## IrCu2Al [F-43m]
vdW-DF-C09 results
electronic DOS in a window of about ±0.2 eV centered on the Fermi energy: 0.348 states/eV per atom
mean Fermi velocity ⟨v_F⟩: 7.331 10⁵ m/s

## Sb3GaP4 [P3m1], on the lattice of In3GaP4
r²SCAN+D4+SOC results
electronic DOS in a window of about ±0.2 eV centered on the Fermi energy: 0.377 states/eV per atom

## L12 FePt3
SCAN results
remark: not the ground state
electronic DOS in a window of about ±0.2 eV centered on the Fermi energy: 0.714 states/eV per atom
mean Fermi velocity ⟨v_F⟩: 4.372 10⁵ m/s
spin polarization near E_F: -15.96 %
highest spin moment of any atom: 3.532 μ_B
expt.: ordered moment 3.3 μB (for Fe, in the phase with alternating ferromagnetic (110) sheets, on a bulk sample)

## Ag6In [C2/m]
LDA results
electronic DOS in a window of about ±0.2 eV centered on the Fermi energy: 0.279 states/eV per atom

## SrAgO2 [P4/mmm], +1.6% uniaxial strain along [001]
HISS results
electronic DOS in a window of about ±0.2 eV centered on the Fermi energy: 0.120 states/eV per atom
strain-induced change in total energy: 1.627 meV/atom
uniaxial normal stress (compression negative): 2.272 GPa

## AgCuO2 [Pmmm]
rSCAN results
electronic DOS in a window of about ±0.2 eV centered on the Fermi energy: 0.490 states/eV per atom
mean Fermi velocity ⟨v_F⟩: 3.302 10⁵ m/s

## Ca2Si3 [Immm]
BLYP results
electronic DOS in a window of about ±0.2 eV centered on the Fermi energy: 0.467 states/eV per atom

## MnIrTe [F-43m]
PBEsol results
electronic DOS in a window of about ±0.2 eV centered on the Fermi energy: 0.430 states/eV per atom
mean Fermi velocity ⟨v_F⟩: 4.641 10⁵ m/s
spin polarization near E_F: 95.11 %
isotropic shear modulus μ (Hill approximation): 29.79 GPa
VRH Young's modulus: 83.63 GPa
single-crystal elastic constant C11: 177.8 GPa